In the lab, Fe2B (I4/mcm) shows an ordered moment of 1.9 μB (tetragonal CuAl2-type, for Fe). We ran GGA-PBEsol on CuAl2-type iron hemiboride and found that its density of states N(E) averaged over approximately E$_F$ ± 0.4 eV is 0.879 states/eV per atom, its spin polarization near E$_F$ is -5.87 % and its largest local spin magnetic moment μ$_{spin}$ is 1.676 Bohr magnetons.

We ran GGA-PBEsol on an isolated sheet of SnTiS$_2$Se$_2$ and found that its density of states N(E) averaged over approximately E$_F$ ± 0.4 eV is 0.251 states/eV per atom.